With revPBE+D3, we obtain for 2H-ZnS a bulk modulus of 78 GPa. In experiments on ZnS (P63mc), the bulk modulus is 76.4 GPa (single crystal).
With SCAN, we obtain for alpha-SnSe (Pnma) a bulk modulus of 28 GPa. As measured, SnSe (Pnma) has a bulk modulus of 31.1 GPa (alpha-SnSe, GeS type, orthorhombic Pnma, synchrotron powder XRD in DAC).
Calculations on NaCrSi2O6 (C2/c) with HSEsol yield a bulk modulus of 138 GPa. Measurements on NaCrSi2O6 (C2/c) find a bulk modulus of 134 GPa (with a fitted pressure derivative of 2.0, by high-pressure x-ray diffraction, on a single crystal).
With PBEsol, we obtain for HgIn2Te4 (I-42m) a bulk modulus of 28 GPa. As measured, it has a bulk modulus of 29.9 GPa (defect stannite, single crystal, 77 K or room temperature, ultrasonic pulse superposition).
Calculations on bertrandite Be4Si2O7(OH)2 with PET-MAD, Reuss's bound at 300 K, on a structure that the potential relaxed and DFT didn't yield a bulk modulus of 68 GPa. In experiments on it, the bulk modulus is 72 GPa (bertrandite, high-pressure X-ray diffraction).
With r²SCAN+rVV10, we obtain for δ3-MoN a bulk modulus of 367 GPa. Experimentally, it has a bulk modulus of 335 GPa (hexagonal delta, powder, synchrotron XRD in diamond-anvil cell).
Calculations on helvite (Be3Mn4Si3O12S) with LDA yield a bulk modulus of 126 GPa. Experiment gives it a bulk modulus of 111 GPa (helvite, single crystal, single-crystal compression).
With LDA, we obtain for cadmoselite (CdSe) a bulk modulus of 58 GPa. Experimentally, it has a bulk modulus of 53.2 GPa (ultrasonics).
Calculations on FeV2O4 (Fd-3m) with r²SCAN0 yield a bulk modulus of 193 GPa.
Calculations on W with revPBE+D3 yield a bulk modulus of 328 GPa. When W (Im-3m) is measured, the bulk modulus is 300 GPa (bcc, single crystal, 298 K, derived from measured single-crystal elastic constants).
With HSE06+D3, we obtain for B4C (Cm) a bulk modulus of 257 GPa. In experiments on B4C (R-3m), the bulk modulus is 253.7 GPa (298 K).
With BLYP, Reuss's bound, as under hydrostatic pressure, we obtain for aragonite-type SrCO3 a bulk modulus of 52 GPa. In the lab, it shows a bulk modulus of 58 GPa (strontianite, diamond-anvil direct volume measurement).
With revTPSS, we obtain for MAX-phase Ti2AlN a bulk modulus of 166 GPa. Experiment gives it a bulk modulus of 169 GPa (MAX phase).
Calculations on KNbO3 (Pm-3m) with r²SCANh yield a bulk modulus of 203 GPa. In the lab, KNbO3 (orthorhombic, Amm2) shows a bulk modulus of 143 GPa (300 K, isothermal, Murnaghan fit to 12 GPa, high-pressure X-ray diffraction).
Calculations on Ca3Al2Si3O12 (Ia-3d) with r²SCAN yield a bulk modulus of 172 GPa. In experiments on it, the bulk modulus is 168 GPa (grossular garnet, adiabatic).
Calculations on γ'-MoC (P63/mmc) with PBE yield a bulk modulus of 335 GPa.